W₂MoGe₃Si₃ [Cm, monoclinic], uniaxial strain ∥ [001]: +0.75% by DFT-PBE → volume 14.7 Å³ per atom
SnS2 [I4/m], -0.75% uniaxial strain along [001] by SevenNet-0 (machine-learned potential) → volume 28.3 Å³ per atom
LaYGa₂O₆ [P4/mmm, tetragonal] by SevenNet-l3i5 (machine-learned potential) → volume 11.6 Å³ per atom
NiCu [Cmmm, orthorhombic] by MACE-MPA-0 (machine-learned potential) → volume 11.5 Å³ per atom
Mg₂CdHgTe₄ [Cm, monoclinic], ε_biax = -1.5% in the (001) plane by DFT-PBEsol → volume 33.5 Å³ per atom
LiZnAuSn [F4̄3m, cubic] by DFT-PBEsol → volume 17.2 Å³ per atom
H₂NbSbO₆ [R3̄, rhombohedral] by SevenNet-0 (machine-learned potential) → volume 9.2 Å³ per atom
wurtzite ZnO [P63mc] by PBE+D3 → volume 12.3 Å³ per atom; vs experiment: volume = 11.90 Å³/atom (293 K, diffraction)
Sn3Se2Te [I4/mmm] by DFT-PBEsol → volume 27.9 Å³ per atom
CoCdSb₂S₂ [Pm, monoclinic] by SevenNet-l3i5 (machine-learned potential) → volume 21.2 Å³ per atom
Ge2S2SeTe [P3m1] by PBE+D3(BJ) → volume 21.9 Å³ per atom
PbSnSTe [P4/mmm] by optB88-vdW → volume 31.5 Å³ per atom
t-zirconium oxide, ε_biax = -2.4% in the (001) plane by DFT-PBEsol → volume 10.7 Å³ per atom; vs experiment: unstrained ZrO2 (P42/nmc): volume = 11.16 Å³/atom (diffraction)
MgZn₅O₆ [Cm, monoclinic], uniaxial strain ∥ [100]: +1.2% by MACE-MPA-0+D3(BJ) (machine-learned potential) → volume 12.1 Å³ per atom
indium(III) phosphide [I4/mcm, tetragonal] by PET-OMat-S (machine-learned potential) → volume 21.5 Å³ per atom; vs experiment: InP (F-43m): volume = 25.03 Å³/atom (diffraction)
Sr₂MoVO₆ [Fmm2, orthorhombic] by PBE+U → volume 12.8 Å³ per atom